Calculated properties

Within HSE06, Ca₁₆Zr₆TiSn₉N₃₂ (C2/m) (carriers: electrons) is found to have an effective mass m* of electrons along the axis of smallest mass from the HSE06 hybrid functional of 0.31 m_0, a HSE06 electron effective mass along the heaviest direction of 0.61 m_0, an assured HSE06 electron DOS effective mass of 1.07 m_0, an electron complexity factor (HSE06) of 3.5, an assured electron complexity factor (HSE06) of 3.5 and a minimum vertical separation between the two lowest conduction bands near the CBM (HSE06) of 0.00 eV.
Within r2SCAN+rVV10, In₅As₃P₂ (R3m) is found to have a compression modulus of 64 GPa.
KAgAu (Pmma) was studied in r2SCAN+rVV10, where its density equals 7.28 g cm⁻³, its decomposition energy (negative if stable) equals 83 meV per atom, its energy of cohesion equals 2.73 eV atom⁻¹ and its density of states at the Fermi energy equals 0.30 per eV per atom.
InAlP₂ (P3m1) was studied in LAK, where its atomic volume equals 23.6 A^3/atom.
Within a Pourbaix diagram (r2SCAN+U, with tabulated energies of ions and oxides), PbCoSiO₄ (P6₃) (pH: 7) is found to have an energy above the Pourbaix hull at pH = 7 and E = 1.23 V of 0.10 eV atom⁻¹, a dissolved plus gaseous atom fraction on an O- and H-free basis (pH = 7, E = 1.23 V) of 33 % and a volume ratio of oxygen-containing solid products to the parent phase at pH 7 and 1.23 V of 0.7.
Within Boltzmann equation in the hybrid HSE06, MnGe₃O₈ (Cmmm) (temperature: 300) is found to have a mean ratio of phonon linewidth to phonon frequency at 300 K from the Boltzmann equation with HSE06 force constants of 0.83 % and a wave-like tunneling fraction of κL at 300 K from the Boltzmann transport equation with HSE06 of 1.28 %.
Within r2SCAN+DMFT at 600 K with no U on the anions, MgCr₂O(PO₄)₂ (Pnma) is found to have a photon energy at which an insulator's DMFT absorption coefficient reaches 5 μm⁻¹ of 3.5 eV, a solar-weighted absorptance of the 200-nm-thick insulator film from dynamical mean-field theory of 8 %, a DMFT absorption coefficient at 633 nm of 0.0 per μm, a R(633 nm) from DMFT of 10 % and a paramagnetic band gap in the DMFT optical calculation of 2.0 eV.
LaNiAsO₆ (P6₃22) (temperature: 300) was studied in r2SCAN, where its maximum directional lattice thermal conductivity at 300 K from the Boltzmann transport equation with r2SCAN equals 15.41 W m-1 K-1, its r2SCAN-BTE orientationally averaged lattice thermal conductivity at 300 K in the isotopically pure limit equals 14.35 W m-1 K-1, its r2SCAN BTE 4ph share of heat-carrying phonon scattering at T = 300 K equals 2.9 %, its Λ50 at 300 K (phonon BTE, r2SCAN) equals 43.5 nm, its lattice thermal conductivity along the a axis at 300 K from the Boltzmann transport equation with r2SCAN equals 15.41 W m-1 K-1 and its b-axis lattice thermal conductivity at 300 K from the Boltzmann transport equation with r2SCAN equals 15.41 W m-1 K-1.